Calculated properties

Q: What does DFT (PBEsol) give for the (10-10) face of WZ AlAs (13.9 Å thick)?
A: The computed band gap is 1.4 eV.
Measurements on bulk AlAs (zincblende, F-43m) find a band gap of 2.15 eV (300 K, indirect).

Q: What does HSE06@PBE give for the (001) face of rock-salt SrO (7.8 Å thick)?
A: The computed band gap is 3.7 eV.
Experiment gives bulk SrO (Fm-3m) a band gap of 5.7 eV.

Task: estimate the PBE0@PBE result for tetragonal SiS2.
Answer: computed band gap 4.7 eV

Q: What does revPBE give for zinc-blende Si0.5Ge0.5?
A: The computed band gap is 0.8 eV.
Experiment gives Si0.5Ge0.5 (alloy, amorphous) an optical gap of 1.45 eV (film, hydrogenated a-Si,Ge:H, about 50 at.% Ge, glow discharge, Tauc plot).

Task: estimate the HSE06@PBE result for a (11-20) slab of ordered Mg0.5Zn0.5Se (approximately 10 Å thick, with Te on the outermost Se sites).
Answer: computed band gap 3.1 eV

Q: What does HSE06@PBE give for a two-dimensional crystal of LaI3 (R-3) (1-layer)?
A: The computed band gap is 5.1 eV.
Measurements on bulk LaI3 (Cmcm) find a band gap of 3.3 eV.

Task: estimate the DFT (PBE) result for a (110) slab of InAs (≈11-Å-thick layer).
Answer: computed band gap 0.7 eV

Task: estimate the PBE0@PBE result for the (110) face of Ta2O5 (Cmmm) (7.3 Å thick).
Answer: computed band gap 5.3 eV
In the lab, bulk Ta2O5 (phase not stated) shows a band gap of 3.9 eV.

Task: estimate the HSE06@PBE result for a (10-10) film of CdTe (about 12 Å thick, with S for the outermost Te).
Answer: computed band gap 1.8 eV

Task: estimate the DFT-LDA result for Ge2PbSiN4O2 (P1).
Answer: computed band gap 1.5 eV

Q: What does HSE06 hybrid DFT give for Mg4KAsO3 (P-6m2)?
A: The computed band gap is 2.2 eV.

Q: What does r2SCAN meta-GGA give for TiZrHfN3 (Fmm2)?
A: The computed band gap is 0.0 eV.

Q: What does HSE06 hybrid DFT give for a two-dimensional crystal of Hf6S10TeSe?
A: The computed band gap is 1.4 eV.

Q: What does HSE06@PBE give for the (110) face of zinc-blende ZnS (F-43m) (5.7 Å thick)?
A: The computed band gap is 3.4 eV.
When bulk ZnS (cubic, F-43m) is measured, the band gap is 3.68 eV (298 K).

Q: What does DFT (PBE) give for the (100) face of Ni2Si (Pnma) (5.0 Å thick)?
A: The computed band gap is 0.0 eV.
When bulk Ni2Si (Pnma) is measured, the band gap is 0 eV (metallic, no gap).

Task: estimate the HSE06 hybrid DFT result for the (11-20) face of ZnHg2S2Se (P3m1) (6.2 Å thick).
Answer: computed band gap 2.0 eV